First-principles data

According to LDA, Sn₂Ru (#140) has a calculated band gap of 0.00 eV.

According to LDA, Rb2AgIrCl6 (P-3m1) has a calculated band gap of 1.74 eV.

At the SCAN+rVV10 level, YVO4 (I41/amd) shows a calculated band gap of 3.30 eV. Measurements on YVO4 (I41/amd) find a band gap of 3.5 eV.

According to r2SCAN+D3(BJ), HOF (P212121) (at 4 GPa) has a calculated band gap of 4.26 eV.

According to HSE06, NiSi (#225) has a calculated band gap of 0.00 eV. When NiSi (Pnma) is measured, the band gap is 0 eV (a metal, no gap).

According to PBEsol+DMFT, TiSi₃O₈ (#81) (at the lattice parameters of GeSi₃O₈) has a calculated band gap of 6.03 eV.

At the vdW-DF3-opt2 level, In₂Cu₂Ag₂TiZr (#115) shows a calculated band gap of 0.00 eV.

At the PBEsol level, InNi₂Ba₂ (#166) (at 4 gigapascals) shows a calculated band gap of 0.00 eV.

According to HISS, YKSe₂ (#12) has a calculated band gap of 3.30 eV.

At the LDA level, NiTi₂B₂ (#127) (at the lattice parameters of Ti₂RuB₂) shows a calculated band gap of 0.00 eV.

At the PBEsol level, cubic CaGeO₃ perovskite shows a calculated band gap of 0.84 eV.

According to HSE06, GaCd₂AgSe₄ (#121) has a calculated band gap of 1.43 eV. When GaCd2AgSe4 (Pmn21) is measured, the band gap is 1.7 eV (293 K, optical absorption edge).

According to B1WC, TiZnLu₂O₆ (#148) has a calculated band gap of 4.71 eV.

At the M06-SX level, Cs₂H₂FCl₃ (#42) shows a calculated band gap of 6.15 eV.

According to HSE06, W2TiMoSe8 (Pmm2) (+2.25% shear strain between [010] and [100]) has a calculated band gap of 0.00 eV.

According to PBEsol, alpha-Sn (Fd-3m) (+1.6% uniaxial strain along [001]) has a calculated band gap of 0.00 eV. As measured, unstrained Sn (α, Fd-3m) has a band gap of 0.0 eV (0 K).

At the HISS level, CuAgF₆ (#148) (ε_biax = -1.2% in the (11-20) plane) shows a calculated band gap of 3.59 eV.

At the HISS level, GaInNa₂Te₄ (#121) shows a calculated band gap of 1.57 eV.

At the HSE06 level, Sc₃Cd₃Sb₃SeS₂ (#8) shows a calculated band gap of 1.22 eV.

According to B1WC, InBiTe2 (R3m) has a calculated band gap of 0.83 eV.

According to WC, TaW2Nb (C2/m) has a calculated band gap of 0.00 eV.

At the evGW0@r2SCAN level, TaLiN₂ (#122) shows a calculated band gap of 3.02 eV.

According to LDA, Sc₂Se₂Te (#71) (at 4 gigapascals) has a calculated band gap of 0.22 eV.

At the TASK level, Cd₄BeS₅ (#119) shows a calculated band gap of 2.86 eV.

At the OFR2 level, AgAu₄Ni (#123) shows a calculated band gap of 0.00 eV.

According to HSE06, AlZn₄ (#65) has a calculated band gap of 0.00 eV.

At the N12 level, AlZn₃Cd₂ (#166) (at the lattice parameters of Mg₂Zn₃Al) shows a calculated band gap of 0.00 eV.

At the DD-r2SCANH level, elpasolite-type AlNaCs₂F₆ shows a calculated band gap of 12.47 eV.

According to OFR2, In3P2As (C222) has a calculated band gap of 0.39 eV.

According to PBEsol+D3(BJ), SnGaZn₂Cd₄La₂ (#21) has a calculated band gap of 0.00 eV.

According to HSE06, ScHg₂CuSe₄ (#82) (at the lattice parameters of CuHg₂AlSe₄) has a calculated band gap of 1.81 eV.

According to HSE06, ScBiS₃ (#11) (at the lattice parameters of BiInS₃) has a calculated band gap of 2.33 eV.